{"formula": "Zn2TiSb", "sg": "I-4m2", "case": "same cell size and shape as ZrZn2Sb", "xc": "r2SCAN", "density of states N(E) averaged over approximately EF ± 0.2 eV [states/eV per atom]": 0.509, "⟨vF⟩ [10⁵ m/s]": 3.871, "Drude plasma energy ħω_p averaged over directions [eV]": 3.625, "Drude ħω_p (ab-plane component) [eV]": 3.921, "ħω_p,c [eV]": 2.943, "(ρλ)_avg over directions [10⁻¹⁶ Ω m²]": 17.12}
{"formula": "HfTiSb", "sg": "P4/nmm", "xc": "PBEsol", "formation enthalpy [eV atom⁻¹]": -0.6}
{"formula": "WNbMo3", "sg": "R3m", "xc": "vdW-DF-cx", "volume [Å³/atom]": 16}
{"formula": "ZnCo2ZrHf", "sg": "C2", "xc": "LAK", "density of states N(E) averaged over approximately EF ± 0.4 eV [states/eV per atom]": 0.800}
{"formula": "ordered HgSe0.8Te0.2", "sg": "R3m", "xc": "r2SCAN", "formation enthalpy [eV atom⁻¹]": -0.2}
{"formula": "alpha-Co", "sg": "P63/mmc", "xc": "r2SCAN", "total magnetic moment per atom [μ_B/atom]": 1.7, "experimental value": "saturation moment per atom 1.7 μB (bulk)"}
{"formula": "AuAg2Pd6Mg3", "sg": "C2/m", "case": "-0.8% equibiaxial strain in (001)", "xc": "PBEsol", "remark": "without LO-TO splitting", "highest-frequency Γ mode without LO–TO splitting [cm^-1]": 262}
{"formula": "CO2", "sg": "R-3m", "xc": "rVV10", "remark": "doubtful: two programs disagree under rVV10", "volume [Å³/atom]": 14, "experimental value": "CO2 (Pa-3): volume 14.82 Å³/atom (150 K, diffraction)"}
{"formula": "Al2PtMo", "sg": "P4/mmm", "xc": "MS2", "volume [Å³/atom]": 14}
{"formula": "Al2Te2BrI", "sg": "Cm", "xc": "r2SCAN+D3(BJ)", "orientationally averaged effective hole mass (harmonic average) [mₑ]": 0.591}
{"formula": "SnAg4In", "sg": "C2/m", "xc": "PET-OMat-S (machine-learned potential)", "remark": "without LO-TO splitting", "highest-frequency Γ mode without LO–TO splitting [cm^-1]": 138}
{"formula": "NbTaSb2O10", "sg": "Amm2", "xc": "r2SCAN+D3(BJ)", "volume [Å³/atom]": 17}